Simulation summary

We ran LDA on L12 lanthanum tristannide (+2.25% uniaxial strain along [001], other dimensions held) and found that its calculated energy band gap is 0.00 eV. When unstrained LaSn3 (Pm-3m) is measured, the band gap is 0 eV (a metal, no gap). We ran PBEsol on manganese (Fm-3m) and found that its C44 is 193.7 GPa, its Poisson's ratio (Hill) is 0.303, its longitudinal sound speed in the polycrystalline material is 7.532 km s⁻¹, its polycrystalline transverse sound velocity is 4.007 km s⁻¹ and its Debye temperature (elastic) is 611.7 K. When Mn (A12, I-43m) is measured, the transverse speed of sound is 3280 m/s, or 3.28 km/s. When Mn (I-43m) is measured, the longitudinal speed of sound is 5.56 km/s (298 K). When Mn (phase not stated) is measured, the Debye temperature is 410 K (low temperature limit). When Mn (α, complex cubic, I-43m) is measured, the Poisson's ratio is 0.24. We ran MACE-MPA-0 (machine-learned potential) on Al3ScO6 (R3) and found that its C44 is 106.0 GPa, its Poisson's ratio (Hill) is 0.268, its longitudinal sound speed in the polycrystalline material is 9.528 km s⁻¹, its polycrystalline transverse sound velocity is 5.368 km s⁻¹ and its Debye temperature (elastic) is 841.1 K. We ran r2SCAN on SnSi3 (Pmn21) (+5.4% shear strain between [010] and [100]) and found that its nearest-neighbor distance averaged over all atoms is 2.404 Å, its distance from silicon to the closest atom in its first coordination shell is 2.347 Å and its first-shell Si bond distance (max.) is 2.606 Å. We ran rev-vdW-DF2 on InGa2B3As6 (P3m1) and found that its heat of formation is 0.23 eV per atom. When 1T-PtSe2 (P-3m1) (-1.2% uniaxial strain along [1-100]) is calculated with PBE+D3(BJ), the unit-cell edge length a is 3.743 Å, the unit cell dimension c is 4.838 Å, the ρ is 9.911 g/cc, the nearest-neighbor distance averaged over all atoms is 2.517 Å, the distance from selenium to the closest atom in its first coordination shell is 2.517 Å and the first-shell Se bond distance (max.) is 2.526 Å. When unstrained PtSe2 (Cd(OH)2 type, P-3m1) is measured, a = 3.728, c = 5.081 Å (293 K, X-ray powder diffraction). When unstrained PtSe2 (P-3m1) is measured, the density is 9.53 g/cm³. We ran PBE on iron selenide (Fm-3m) (remark: not the ground state) and found that its electronic density of states near the Fermi level (within about 0.2 eV) is 1.925 states/eV per atom, its DOS spin polarization near EF is -74.98 %, its G_VRH is 39.71 GPa, its modulus of elasticity (Hill average) is 99.02 GPa, its max. atomic spin moment ms is 3.009 μ_B and its structural energy difference relative to the P63/mmc form is 182.1 meV atom⁻¹. We ran PBEsol on PbCrO4 (Cmmm) (+1% biaxial strain in the (001) plane) and found that its volume is 11.9 Å³ per atom. Measurements on unstrained PbCrO4 (P21/c) find a volume of 14.67 Å³/atom (diffraction). When ZrHf2Er (Pmm2) is calculated with SevenNet-0 (machine-learned potential), the heat of formation is 0.09 eV per atom. We ran GFN1-xTB (tight binding) on wurtzite aluminum arsenide (P63mc) and found that its volume is 21.7 Å³ per atom. As measured, AlAs (F-43m) has a volume of 22.67 Å³/atom (diffraction). When ScGaAl2N4 (P4/mmm) is calculated with PET-OMat-S (machine-learned potential), the lowest zone-centre optic mode frequency (negative when imaginary) is 128.2 1/cm. We ran PBEsol on Ga8P7As (Cm) and found that its hole effective mass (harmonic mean over directions) is 0.204 mₑ. We ran PBE+D3(BJ) on NbGaSe4 (P2/m) and found that its distance from gallium to the closest atom in its first coordination shell is 2.532 Å and its first-shell Ga bond distance (max.) is 2.754 Å. When cuprite-type silver oxide is calculated with LDA (remark: without LO-TO splitting), the highest optical phonon frequency at Γ is 599 1/cm. Experiment gives it a highest zone-centre phonon of 540 cm⁻¹ (powder, 300 K, far-infrared absorption). We ran r2SCAN+D3(BJ) on β-silicon tetrabromide and found that its CBM effective mass is 0.73 mₑ. We ran PBEsol on Ta2LiKO6 (R3) (+2% uniaxial strain along [0001]) and found that its strain energy per atom is 2.852 meV atom⁻¹ and its longitudinal stress in uniaxial tension (+) or compression (−) is 3.980 GPa.